Compound, Space group, Case, experimental value, Theory, Remark, Result
orthorhombic tridymite (SiO2), C2221, -, "SiO2 (P3121): formation enthalpy = -910.9 kJ/mol, or -3.147 eV/atom (298 K, Kubaschewski thermochemical tables)", GGA-PBEsol, -, heat of formation -2.88 eV per atom
BN, -, "atomically thin sheet, +2.25% biaxial strain in its plane", -, HSEsol, -, theoretical bandgap energy 5.83 eV
V4AlC3 MAX phase, -, +3% biaxial strain in the (0001) plane, -, LAK, -, DOS within ~0.4 eV of EF 0.478 states/eV per atom
Li2BiNbSe6, P4/m, at 1 GPa, -, GGA-PBE, -, theoretical bandgap energy 0.00 eV
Ni-Sn-In compound Ni3Sn3In, Cm, -, -, SevenNet-0 (machine-learned potential), without LO-TO splitting, highest Γ-point phonon frequency 209 cm⁻¹
W2TeO9, Cmmm, -, -, PET-MAD-S 1.6 (machine-learned potential), -, G_VRH 117.6 GPa; E_VRH 285.6 GPa; Voigt-Reuss-Hill Poisson ratio ν_VRH 0.214; polycrystalline longitudinal elastic wave velocity vl 7.353 km s⁻¹; vt (polycrystal) 4.434 km s⁻¹; Debye temperature from elastic constants 594.7 K
lithium tantalum iridium oxide (Li4TaIr3O8), R-3m, -, -, vdW-DF2, -, net spin moment 0.12 Bohr magnetons per atom
In3Al4P3As4, R3m, -, -, PET-OMAD-S+D3(BJ) (machine-learned potential), -, heat of formation -0.26 eV per atom
nickel cadmium telluride (Ni3Cd3Te4), Pm, -1.6% biaxial strain in the (010) plane, -, GGA-PBEsol, -, V/N 21.7 A^3/atom
Co-Cu compound CoCu, R-3m, -1.5% uniaxial strain along [11-20], -, MEAM (force field), -, ΔE vs. the undeformed cell 1.737 meV atom⁻¹; uniaxial stress σ (positive in tension) -3.264 GPa
Cs2CdTe2O6, R-3m, -, -, HSE06@PBE, -, theoretical bandgap energy 4.79 eV
zincblende VN, F-43m, -, VN (Fm-3m): volume = 8.77 Å³/atom (diffraction), PET-OMAD-S (machine-learned potential), -, V/N 10.5 A^3/atom
vanadium iron carbide (VFeC), P3m1, -, -, r²SCAN, -, net spin moment 0.61 Bohr magnetons per atom
monoclinic NaNiO2, -, -, "ordered moment = 1 μB (monoclinic Jahn-Teller distorted layered structure, powder, for Ni, neutron diffraction)", r²SCAN, -, largest single-site spin moment (m_max) 0.847 μ_B
CuAu-ordered AlGaN2, -, -2% biaxial strain in the (001) plane, -, r²SCAN+D3(BJ), -, V/N 10.6 A^3/atom
aluminum nitride (AlN), P63/mmc, -, AlN (P63mc): volume = 10.43 Å³/atom (diffraction), MEAM (force field), -, V/N 9.0 A^3/atom
HgMg2SeTe2, I-4m2, on the lattice of HgCd2SeTe2, -, PBE+D3(BJ), -, theoretical minimum direct band gap 0.595 eV
La-Ag-Zn-Sn compound La2Ag2ZnSn, Pc, -, -, GGA-PBEsol, -, DOS within ~0.4 eV of EF 0.719 states/eV per atom
Sr4PdPb, Pmn21, -2.4% uniaxial strain along [010], -, GGA-PBE, -, DOS within ~0.4 eV of EF 0.596 states/eV per atom; ΔE vs. the undeformed cell 1.637 meV atom⁻¹; uniaxial stress σ (positive in tension) -0.592 GPa
tungsten molybdenum silicide (W2MoSi6), C222, -0.8% biaxial strain in the (100) plane, -, PET-MAD-S 1.6 (machine-learned potential), -, V/N 13.1 A^3/atom
tantalum boride (Ta5B6), Cmmm, -, volume = 10.61 Å³/atom (diffraction), SevenNet-0 (machine-learned potential), -, V/N 10.8 A^3/atom
B2PSb, R3m, at 8 GPa, -, r²SCAN, -, theoretical bandgap energy 0.42 eV
iron tin germanide (Fe4SnGe7), Amm2, -, -, GGA-PBE, -, net spin moment 0.39 Bohr magnetons per atom
calcite-type NaNO3, -, "+1% uniaxial strain along [11-20], other dimensions held", -, GGA-PBE, -, me* 2.42 m0